PBE gives a (0 0 1) slab of tetragonal barium hafnium oxide (Ba₂HfO₄) in #139 (t_film = 20.4 Å) an ionization energy of 3.71 eV.
optB88-vdW gives Ta replacing Nb (Ta_Nb) in a sheet of NbSSe (doped with 25% tantalum, biaxially strained in-plane by +1%) (remark: doubtful) a density of states within about 0.4 eV of the Fermi energy of 0.655 states/eV per atom.
rVV10 predicts that a 2D form of orthorhombic carbon in #69 (1L) has an energy of cleavage of 0.42 J m-2.
PBEsol gives the tetragonal Co-Ru compound CoRu(1 1 0) surface in #123 (t_film = 10.8 Å) a surface energy of 3.21 J m-2.
AM05 gives hexagonal Rb-Li-La compound RbLi₄La in #191 an average volume per atom of 35.3 Å3/atom.
r2SCAN+D3(BJ) gives a 2D form of monoclinic ordered Sb₂Se₁.₅Te₁.₅ in #8 (1L) a calculated direct gap E_g,dir of 1.018 eV.
RPBE gives the B2 AlRu(1 1 0) surface (t_film = 6.4 Å) (remark: doubtful: it includes the strain energy of another functional's geometry) a surface energy of 2.07 J m-2.
SevenNet-0 (machine-learned potential) predicts that Mg3In2SiO8 in Cm has a Voigt–Reuss–Hill shear modulus of 54.42 GPa, a Hill Young's modulus E_H of 144.0 GPa, a maximum phonon frequency at Γ (simulation cell) of 854.8 cm⁻¹, a ν_H of 0.323, a longitudinal sound velocity v_l (polycrystalline) of 6.711 km/s and an isotropic aggregate V_S of 3.432 km/s.
PBE+D3(BJ) gives a sheet of Mg2SnBr6 in C2/m (2 layers) a CBM depth below vacuum of 3.45 eV.
LDA gives the neutral Al vacancy (V_Al) (4-fold site) in monoclinic Al₂CS in #8 (32-atom supercell, -1.6% in-plane biaxial strain, (112̄0)-oriented in the ordered crystal's frame) a calculated largest gap near E_F of 1.614 eV and a calculated HOMO-LUMO energy gap ΔE_HL of 0.000 eV.
HSE06 gives cubic sodium manganese chloride (Na₆MnCl₈) in #225 a calculated largest gap near E_F of 5.227 eV, a calculated HOMO-LUMO energy gap ΔE_HL of 5.227 eV and a highest spin moment of any atom of 4.487 Bohr magnetons.
r2SCAN gives α-cesium chloride in #221 a longitudinal sound velocity v_l (polycrystalline) of 2.902 km/s, an isotropic aggregate V_S of 1.677 km/s and a θ_D from the mean sound velocity of 168.8 K. When it is measured, the longitudinal speed of sound is 2.839 km/s (CsCl structure, polycrystal, derived from elastic constants and density, VRH average), the transverse speed of sound is 1.594 km/s (CsCl type, 286 K, Hill average from single-crystal constants, ultrasonic pulse) and the Debye temperature is 166 K.
PET-OMat-S (machine-learned potential) gives the orthorhombic Co-Pt-Cu compound Co₂PtCu(1 1 0) surface in #47 (t_film = 6.3 Å) a surface energy of 1.71 J m-2.
MACE-MPA-0 (machine-learned potential) predicts that the wurtzite zinc oxide(101̄0) surface (t_film = 8.4 Å) has a surface energy of 0.88 J m-2.
optB88-vdW predicts that a (1 1 0) slab of tetragonal lanthanum iridium phosphide (LaIrP) in #109 (t_film = 7.3 Å) has an E_vac − E_F of 3.69 eV.
LDA predicts that trigonal ordered Ge₀.₃₇₅Si₀.₆₂₅ in #156 has a calculated largest gap near E_F of 0.335 eV and a calculated HOMO-LUMO energy gap ΔE_HL of 0.335 eV.
r2SCAN+rVV10 predicts that C replacing N (C_N) (site 6 of 8) in monoclinic ordered Ge₀.₅Si₂.₅N₄ in #6 (1 out of 24) has a total magnetic moment per cell of 1 Bohr magnetons and a highest spin moment of any atom of 0.404 Bohr magnetons.
PBE predicts that monoclinic Ge₃SSeSnTe₂ in #6 has a ΔH_f of -0.19 eV atom⁻¹.
PBEsol gives the monoclinic BiBrCdS₂(0 1 0) surface in #12 (t_film = 4.0 Å) a CBM depth below vacuum of 3.99 eV.
PBEsol gives the neutral Mn vacancy (V_Mn) in layered Li₂MnO₃ in #12 (supercell of 36 atoms) (remark: doubtful: the moment doesn't fit the electron count, so bands are partly filled on this k-mesh) a calculated largest gap near E_F of 0.294 eV and a calculated HOMO-LUMO energy gap ΔE_HL of 0.000 eV. When undoped Li2MnO3 (C2/m) is measured, the optical gap is 2.03 eV (roughly, at an unstated temperature, from the optical absorption edge).
WC predicts that the (110) surface of rock-salt TiN in Fm-3m (10.5 Å film) has an E_vac − E_F of 2.95 eV. Experimentally, TiN (Fm-3m) has a work function of 4.6 eV.
r2SCAN gives the (11-20) surface of Zn2SeS in P3m1 (9.7 Å film) a surface energy of 0.41 J m-2.
PET-MAD-S 1.6 (machine-learned potential) gives trigonal tantalum niobium carbide (TaNbC) in #156 an average volume per atom of 14.0 Å3/atom.
PBEsol predicts that the B1 lead telluride(0 0 1) surface (t_film = 6.6 Å) has a surface energy of 0.20 J m-2.
MACE-MPA-0 (machine-learned potential) predicts that the monoclinic ordered PbS₀.₈Se₀.₂(1 0 0) surface in #12 (t_film = 12.3 Å) has a surface energy of 0.30 J m-2.
r2SCANh gives cubic PtSSi in #198 a calculated largest gap near E_F of 2.041 eV and a calculated HOMO-LUMO energy gap ΔE_HL of 2.041 eV.
r2SCAN gives trigonal cadmium mercury sulfide (CdHg₅S₆) in #157 an average volume per atom of 25.9 Å3/atom.
PBE0@PBE predicts that a 2D form of monoclinic In₃SSe₂ in #8 (1L) has a calculated E_gap of 3.07 eV.
LDA predicts that a 2D form of α-platinum dioxide in #164 (2-layer) has an ionization energy of 7.08 eV.
PBEsol predicts that Mo replacing Ta (Mo_Ta) in trigonal C₄N₄Ta₃VZr₄ in #156 (1 out of 6) has a unit-cell parameter a of 6.060 Å, a unit-cell parameter c of 5.720 Å, an average nearest-neighbor distance at the 6-coordinate dopant site of 2.194 Å and a change in cell volume per atom of -0.717 %.
PBEsol gives the MnP-type nickel monosilicide(0 0 1) surface in #62 (t_film = 11.3 Å) (remark: doubtful: it includes the strain energy of another functional's geometry) a surface energy of 2.15 J m-2.
PBE+D4 gives the cubic copper(II) selenide(1 1 0) surface in #216 (t_film = 3.8 Å) a surface energy of 0.67 J m-2.